Calculated properties

Task: estimate the PW91 result for PbGe3Si2N8 (space group Pm, monoclinic) (uniaxial strain ∥ [010]: -3.6%, transverse dimensions constant).
Answer: me* 0.38 m_0

Q: What does SevenNet-0 (machine-learned potential) give for SnCs4GeBr12 (space group R-3m, rhombohedral)?
A: The formation enthalpy is -1.34 eV/atom.

Task: estimate the DFT-PBE result for FeMoGe (space group Pnma, orthorhombic).
Answer: calculated gap between occupied and unoccupied bands at the sampled k-points (may overestimate the band gap, reported as 0 below 0.1 eV) 0.00 eV

Task: estimate the DFT-PBEsol result for AgAl (space group Fd-3m) (remark: without LO-TO splitting).
Answer: highest-frequency Γ mode without LO–TO splitting 232 cm⁻¹

Task: estimate the SevenNet-0 (machine-learned potential) result for SnMg2GeO6 (space group R3, rhombohedral).
Answer: Voigt–Reuss–Hill shear modulus 71.62 GPa, Young's modulus (Voigt–Reuss–Hill average) 185.2 GPa, single-crystal elastic constant C11 285.5 GPa, single-crystal elastic constant C12 125.2 GPa, single-crystal elastic constant C13 80.73 GPa and single-crystal elastic constant C33 220.2 GPa

Q: What does DFT-PBE give for La2Be3Sb4 (space group P-6m2, hexagonal)?
A: The mean atomic volume is 29.7 Å³ per atom.

Q: What does DFT-PBE give for GeSi5 (space group C2/m) (-4.5% uniaxial strain along [010])?
A: The calculated band gap Eg is 0.00 eV.

Q: What does MACE-MPA-0 (machine-learned potential) give for ε-Fe3Ge?
A: The mean atomic volume is 12.1 Å³ per atom.
Experimentally, it has a volume of 12.21 Å³/atom (diffraction).

Task: estimate the MACE-MPA-0 (machine-learned potential) result for Al2NP (space group R-3m, rhombohedral).
Answer: frequency of the lowest Γ-point optical mode (negative values denote imaginary frequencies) 164.1 cm⁻¹

Q: What does DFT-PBEsol give for PbAl2Mn2Si (space group P4mm, tetragonal) (magnetic ordering: ferromagnetic)?
A: The mean density of states in a window of roughly ±0.4 eV centred on EF is 0.615 states/eV per atom, the spin polarisation of the electronic states near the Fermi level is -51.25 % and the largest on-site spin moment is 1.546 μB.

Task: estimate the DFT-PBE result for Al4CdMgO8 (space group F-43m, cubic) (under biaxial strain of +3% in the (001) plane).
Answer: strain energy 10.92 meV per atom and mean biaxial stress (tension positive) 5.664 GPa

Task: estimate the PET-MAD-S 1.6 (machine-learned potential) result for PdSe (space group P6_3/mmc, hexagonal) (remark: without LO-TO splitting).
Answer: highest-frequency Γ mode without LO–TO splitting 167 cm⁻¹

Q: What does DFT-PBE give for WNbLiO6 (space group R3, rhombohedral)?
A: The static relative permittivity is 44.0.

Q: What does DFT-PBE give for BSbO4 (space group P6422)?
A: The me* is 0.41 m_0.

Task: estimate the DFT-PBE result for CaBe2Ge2-type Pt2SrAs2 (ε_[100] = -1.5%, uniaxial).
Answer: strain energy 0.961 meV per atom and uniaxial normal stress (compression negative) -0.935 GPa

Task: estimate the DFT-PBE result for GaInPAs (space group Pmm2, orthorhombic) (under biaxial strain of -0.5% in the (100) plane).
Answer: strain energy 0.521 meV per atom and mean biaxial stress (tension positive) -0.656 GPa

Q: What does DFT-PBEsol give for Ru9Rh (space group P-6m2) (-1.2% biaxial strain in the (0001) plane)?
A: The mean density of states in a window of roughly ±0.2 eV centred on EF is 0.803 states/eV per atom, the strain energy is 8.878 meV per atom and the mean biaxial stress (tension positive) is -9.272 GPa.

Task: estimate the DFT (LDA) result for SnO2 (space group Fd-3m, cubic) (fixed TiO2 cell).
Answer: frequency of the lowest Γ-point optical mode (negative values denote imaginary frequencies) -287.3 cm⁻¹ and orientationally averaged electronic relative permittivity εr,∞ 2.279
Experimentally, unstrained SnO2 (rutile, P42/mnm) has an electronic permittivity of 4.

Task: estimate the DFT (r2SCAN) result for 33R-SiC (ε_[0001] = +1.6%, uniaxial).
Answer: mh* (harmonic average over directions) 0.674 m_0, strain energy 4.574 meV per atom and uniaxial normal stress (compression negative) 8.780 GPa
Experiment gives unstrained SiC (6H, P63mc) a hole mass of 1 m_e (single overall value).

Q: What does DFT-PBE give for AlCd (space group R-3m, rhombohedral) (remark: doubtful: it includes the strain energy of another functional's geometry)?
A: The formation enthalpy is 0.14 eV/atom.

Task: estimate the DFT (LDA) result for AlNbB4 (space group Pmmm, orthorhombic) (under biaxial strain of +2.4% in the (100) plane).
Answer: mean density of states in a window of roughly ±0.2 eV centred on EF 0.227 states/eV per atom

Q: What does PET-OMat-S (machine-learned potential) give for ZrZn3Cs2F12 (space group R-3m, rhombohedral)?
A: The mean atomic volume is 17.9 Å³ per atom.

Task: estimate the DFT-PBE result for tetragonal TiBaO3 (space group P4mm, tetragonal) (ε_[001] = -2%, uniaxial).
Answer: calculated band gap Eg 1.76 eV
As measured, TiBaO3 (P4mm) has a band gap of 3.1 eV (undoped, approximate).

Task: estimate the DFT-PBE result for MnFeSe2 (space group P-3m1) (remark: doubtful).
Answer: mean density of states in a window of roughly ±0.2 eV centred on EF 0.426 states/eV per atom and spin polarisation of the electronic states near the Fermi level 35.75 %